DFT results

We ran r²SCAN on GaAu3Mg4 (R-3m, rhombohedral) and found that its average volume per atom is 17.6 Å^3/atom. When C5FeO5 (C2/c, monoclinic) is calculated with M11-L, the computed electronic band gap is 3.33 eV. When AgGaTe2 (I-42d) (+1% uniaxial strain along [110]) is calculated with r²SCAN, the m_e* is 0.08 m_e. When Ga2MnBa2O6 (R-3m, rhombohedral) is calculated with SevenNet-l3i5 (machine-learned potential), the minimum optical phonon frequency ω_min at the Γ point (imaginary modes negative) is -113.4 cm^-1. We ran TASK on Mn3Hg3Se2Te4 (P3m1, trigonal) and found that its computed electronic band gap is 0.00 eV. We ran PET-OMat-S (machine-learned potential) on Pd3Au4FeMn (P1, triclinic) and found that its average volume per atom is 16.1 Å^3/atom. We ran AM05 on MgCa5Te5S (Cm, monoclinic) (+1.5% (100) biaxial strain) and found that its m_h* (harmonic average over directions) is 0.365 m_e. We ran PET-OMAD-S+D3(BJ) (machine-learned potential) on Sn3SiS4Se4 (P2/m, monoclinic) (-0.75% (100) biaxial strain) (remark: doubtful: it relaxed to a cell whose proportions differ from the given one's by over 8%) and found that its average volume per atom is 21.3 Å^3/atom. We ran LAK on ZnSn2O3 (P21/m, monoclinic) and found that its m_h* (harmonic average over directions) is 0.749 m_e. When Hg2GeTe4 (I-4, tetragonal) (-3% (100) biaxial strain) is calculated with HSE06, the computed electronic band gap is 0.71 eV. Experiment gives unstrained Hg2GeTe4 (I-4) a band gap of 0.4 eV (polycrystal, Goldsmid-Sharp estimate from the measured Seebeck maximum). When Sn2CdPbSe4 (Cmmm, orthorhombic) is calculated with PET-MAD-S 1.6 (machine-learned potential), the energy per atom referenced to the P2/m atomic arrangement is -13.87 meV atom⁻¹. We ran PBEsol on Mg3Be2Se2Te3 (R3m, rhombohedral) (+2% (0001) biaxial strain) and found that its m_e* is 0.22 m_e.